First-principles data

GaHf4O8 (space group F-43m), -1.5% biaxial strain in the (001) plane / PBEsol / cell volume per atom 15 A^3/atom
CuAl2-type In2Ag / PET-MAD-S 1.6 (machine-learned potential) / cell volume per atom 23 A^3/atom [experimental value: volume 22.17 Å³/atom (diffraction)]
AgLi8 (space group I4/mmm) / SCAN (remark: doubtful: it includes the strain energy of another functional's geometry) / ΔEf -0.1 eV per atom
HgCdAgBSe4 (space group I-4), +3% uniaxial strain along [100] / TASK / theoretical VBM–CBM gap 0.7 eV
CuGeF4 (space group C2/c), at 3 GPa / BEEF-vdW / maximum local spin moment 0.694 Bohr magnetons
Pb2SeBr2 (space group R-3m), -2.4% uniaxial strain along [1-100] / rev-vdW-DF2 / orientationally averaged effective hole mass (harmonic average) 0.504 m_e / energy difference ΔE with respect to the unstrained lattice 1.936 meV/atom / uniaxial normal stress (compression negative) -0.754 GPa
TiCaP2O8 (space group C2/m) / mTASK / strong optical absorption onset E_onset at 10 μm⁻¹ 4.197 eV / reflectivity at 589 nm 7.864 % / refractive index at a wavelength of 589 nm 1.779 / optical constant k at λ = 589 nm 0.000 / refractive index at a wavelength of 193 nm 1.747 / optical constant k at λ = 193 nm 0.487
BiLaO3 (space group C2/m) / PBEsol (remark: doubtful) / orientationally averaged effective hole mass (harmonic average) 2.931 m_e
GaZr2B (space group R-3m), +1% biaxial strain in the (11-20) plane / PBEsol / cell volume per atom 17 A^3/atom
ZnCd3S3Te (space group P3m1) / WC (remark: doubtful: it includes the strain energy of another functional's geometry) / ΔEf -0.5 eV per atom
Cu2Mg2Ba3As4 (space group P-3m1) / r2SCAN / theoretical VBM–CBM gap 0.4 eV
EuOBr (space group R-3m) / HSE06 / maximum local spin moment 5.913 Bohr magnetons
AlSc2Se (space group R3m), on the lattice of Sc2InSe / PBEsol / density of states N(E) averaged over approximately EF ± 0.2 eV 0.685 states/eV per atom / average vF 3.119 10⁵ m/s
RhSrBaH5 (space group Imm2), -2.4% uniaxial strain along [100] / HSE06 / lattice constant a 5.247 Å / cell parameter along the b axis 5.659 Å / length of lattice vector c 7.975 Å / D_calc 4.668 g/cc / mean nearest-neighbour distance 1.948 Å / min. Rh–1NN distance 1.677 Å
CaBe2Ge2-type Ir2YSi2, -1.2% uniaxial strain along [001] / vdW-DF-C09 / density of states N(E) averaged over approximately EF ± 0.2 eV 0.490 states/eV per atom
Cs4Ag2AsP (space group Amm2) / r2SCAN / cell volume per atom 36 A^3/atom